Calculated properties

DFT (r2SCAN) gives Ag2 Cd1 Ge1 Se2 Te2 (C2) a lattice constant a of 13.77 Å, a lattice constant b of 6.134 Å, a lattice constant c of 6.106 Å, a density of 5.792 g/cm³, a mean distance to the nearest neighbour of 2.549 Å and a β of the conventional cell of 115.2 °.
r2SCAN+D3(BJ) predicts that As2OSeS (P1) (-0.8% biaxial strain in the (010) plane) has a lattice constant a of 4.328 Å, a lattice constant b of 5.566 Å, a lattice constant c of 8.964 Å, a density of 4.322 g/cm³, a mean distance to the nearest neighbour of 2.114 Å and a shortest distance from As to its first shell of neighbours of 1.790 Å.
DFT (r2SCAN) predicts that NaBiF6 (R-3) (remark: doubtful) has a lattice constant a of 5.237 Å and a lattice constant c of 15.38 Å. As measured, NaBiF6 (R-3) has a = 5.468, c = 15.16 Å (diffraction).
DFT (r2SCAN) predicts that D03 Fe3Ga (under 2 GPa) has a lattice constant a of 5.771 Å, a density of 8.197 g/cm³, a mean distance to the nearest neighbour of 2.499 Å, a shortest distance from Ga to its first shell of neighbours of 2.499 Å, a longest distance from Ga to its first shell of neighbours of 2.499 Å and a change in volume of -1.167 %. In the lab, Fe3Ga (Fm-3m) at ambient pressure shows a = 5.812 Å.
DFT (r2SCAN) gives 2H-SiGe a lattice constant a of 3.903 Å, a lattice constant c of 6.452 Å, a density of 3.929 g/cm³, a mean distance to the nearest neighbour of 2.396 Å, a shortest distance from Ge to its first shell of neighbours of 2.396 Å and a longest distance from Ge to its first shell of neighbours of 2.413 Å.
DFT (r2SCAN) gives Al1 Ga3 P2 Sb2 (P3m1) a lattice constant a of 4.089 Å, a lattice constant c of 13.50 Å, a density of 4.602 g/cm³ and a mean distance to the nearest neighbour of 2.462 Å.
DFT (r2SCAN) gives strontium yttrium fluoride (SrY2F8) (C2/m) (uniaxial strain ∥ [001]: -1%) a lattice constant a of 6.900 Å, a lattice constant b of 10.27 Å, a lattice constant c of 4.162 Å, a density of 4.803 g/cm³, a mean distance to the nearest neighbour of 2.275 Å and a shortest distance from Sr to its first shell of neighbours of 2.534 Å.
DFT (r2SCAN) gives In3Al2P2Sb3 (R3m) (-1.5% uniaxial strain along [1-100]) a lattice constant a of 4.279 Å, a lattice constant c of 53.74 Å, a density of 4.777 g/cm³, a mean distance to the nearest neighbour of 2.600 Å, a shortest distance from In to its first shell of neighbours of 2.559 Å and a longest distance from In to its first shell of neighbours of 2.800 Å.
r2SCAN+D3(BJ) predicts that mercury(I) nitrite (P21/c) has a lattice constant a of 4.261 Å, a lattice constant b of 10.70 Å, a lattice constant c of 6.151 Å, a density of 6.167 g/cm³, a mean distance to the nearest neighbour of 1.496 Å and a β of the conventional cell of 108.8 °.
DFT (r2SCAN) gives skutterudite cobalt triantimonide (under 1.5 GPa) a lattice constant a of 9.009 Å, a density of 7.708 g/cm³, a mean distance to the nearest neighbour of 2.514 Å, a shortest distance from Sb to its first shell of neighbours of 2.514 Å, a longest distance from Sb to its first shell of neighbours of 2.514 Å and a change in volume of -1.548 %. As measured, CoSb3 (skutterudite, Im-3) at ambient pressure has a = 9.034 Å (298 K) and a density of 7.64 g/cm³.
DFT (r2SCAN) predicts that GaBP2 (R3m) has a lattice constant a of 3.528 Å, a lattice constant c of 17.61 Å, a density of 3.740 g/cm³, a mean distance to the nearest neighbour of 2.075 Å, a shortest distance from B to its first shell of neighbours of 1.961 Å and a longest distance from B to its first shell of neighbours of 2.127 Å.
hybrid DFT (HSE06) gives As3 Ga6 P2 Sb1 (P-4m2) ((001) plane strained biaxially by +3%) a lattice constant a of 4.140 Å, a lattice constant c of 16.62 Å, a density of 4.820 g/cm³, a mean distance to the nearest neighbour of 2.473 Å, a shortest distance from Sb to its first shell of neighbours of 2.612 Å and a longest distance from Sb to its first shell of neighbours of 2.612 Å.
DFT (r2SCAN) predicts that scandium indium aluminum nitride (ScIn2AlN4) (R-3m) (under 2 GPa) has a lattice constant a of 3.164 Å, a lattice constant c of 30.95 Å, a density of 6.641 g/cm³, a mean distance to the nearest neighbour of 2.204 Å, a shortest distance from In to its first shell of neighbours of 2.289 Å and a longest distance from In to its first shell of neighbours of 2.313 Å.
DFT (r2SCAN) gives Cs3 F1 H2 (Immm) ((001) plane strained biaxially by +1.5%) a lattice constant a of 4.454 Å, a lattice constant b of 6.319 Å, a lattice constant c of 13.12 Å, a density of 3.774 g/cm³, a mean distance to the nearest neighbour of 3.082 Å and a shortest distance from Cs to its first shell of neighbours of 3.032 Å.
DFT (r2SCAN) predicts that cobalt platinum silicide (CoPtSi4) (P4/mmm) has a lattice constant a of 3.815 Å, a lattice constant c of 5.805 Å, a density of 7.200 g/cm³, a mean distance to the nearest neighbour of 2.343 Å, a shortest distance from Pt to its first shell of neighbours of 2.485 Å and a longest distance from Pt to its first shell of neighbours of 2.485 Å.
DFT (r2SCAN) predicts that LaSc2Ga2 (I4/mmm) has a lattice constant a of 4.439 Å, a lattice constant c of 12.29 Å, a density of 5.052 g/cm³ and a mean distance to the nearest neighbour of 2.830 Å.